Computed values

compound & symmetry & case & functional & remark & result & experiment \\
\hline
tetragonal PtCoLaSi2 & P4/nmm, No. 129 & spin-restricted & LDA & - & theoretical band gap E_g 0.00 eV & - \\
cubic Al4CdZnO8 & F-43m, No. 216 & at 8 GPa & SCAN & - & theoretical E_g (direct) 4.083 eV & - \\
monoclinic TaGaSrO5 & C2/c, No. 15 & +1.5% [010] uniaxial strain & PET-OMat-S (machine-learned potential) & - & E_strain 1.889 meV/atom; σ (uniaxial, tension positive) 2.874 GPa & - \\
monoclinic Co7Nb2 & C2/m, No. 12 & biaxial ε_∥ = +1.6%, (100) plane & MGGAC & - & density of states within about 0.2 eV of the Fermi energy 0.877 states/eV per atom; spin polarization near E_F -38.78 %; maximum local spin moment 1.695 μB & - \\
PbHgSe2 & P4/mmm & - & PET-OMat-S (machine-learned potential) & - & elastic constant C44 13.23 GPa; Poisson's ratio (Voigt–Reuss–Hill average) 0.315; longitudinal sound velocity v_l (polycrystalline) 2.929 km s⁻¹; isotropic aggregate V_S 1.522 km s⁻¹; Debye characteristic temperature from elastic data 168.3 K & - \\
In3AlSbP2As & Ima2 & -1% biaxial strain in the (001) plane & r2SCAN & - & theoretical E_g (direct) 0.405 eV & - \\
hexagonal Sn3AuPd5 & P63/mcm, No. 193 & - & r2SCAN & - & E_form -0.45 eV per atom & - \\
tetragonal CdCuCoCr & P4/nmm, No. 129 & in the unit cell of CrCoCuIn & r2SCAN & - & net magnetic moment μ 1.01 μB per atom & - \\
KAlF4 & P4/mbm & - & PET-OMat-S+D3(BJ) (machine-learned potential) & - & mean atomic volume 13.4 Å3/atom & volume 13.04 Å³/atom (diffraction) \\
tetragonal Li2Au2La & I4/mmm, No. 139 & (001)-plane biaxial strain: +1.6%, cell clamped out of plane & PBEsol & - & density of states within about 0.2 eV of the Fermi energy 0.488 states/eV per atom; E_strain 4.159 meV/atom; average in-plane stress (tensile positive) 1.950 GPa & - \\
monoclinic Cu2SiSeS2 & Cc, No. 9 & - & PET-OMAD-S (machine-learned potential) & - & polycrystalline shear modulus in the Voigt-Reuss-Hill approximation 33.39 GPa; Hill-averaged Young's modulus 88.45 GPa; Poisson's ratio (Voigt–Reuss–Hill average) 0.324; longitudinal sound velocity v_l (polycrystalline) 5.287 km s⁻¹; isotropic aggregate V_S 2.696 km s⁻¹; Debye characteristic temperature from elastic data 343.4 K & - \\
orthorhombic Cu6Ni6Ag2Co & Fmm2, No. 42 & at 2 GPa & EAM (force field) & - & mean atomic volume 12.1 Å3/atom & - \\
tetragonal TaHf2Ge2 & P4/mbm, No. 127 & - & TPSS & - & E_form -0.71 eV per atom & - \\
orthorhombic Ir2Y7Te2 & Imm2, No. 44 & biaxial ε_∥ = +0.5%, (010) plane & r2SCAN & - & density of states within about 0.4 eV of the Fermi energy 0.742 states/eV per atom; E_strain 0.462 meV/atom; average in-plane stress (tensile positive) 0.572 GPa & - \\
trigonal MoWSn2S8 & P3m1, No. 156 & [1-100] axis strained by -1.5%, remaining dimensions unchanged & r2SCAN0 & doubtful: the step to a band edge, which was taken from another method's bands, may not hold here & theoretical E_g (direct) 2.304 eV & - \\
monoclinic Ni6Pd2Fe & C2/m, No. 12 & - & AM05 & - & density of states within about 0.2 eV of the Fermi energy 1.170 states/eV per atom; spin polarization near E_F -70.96 %; maximum local spin moment 2.888 μB & - \\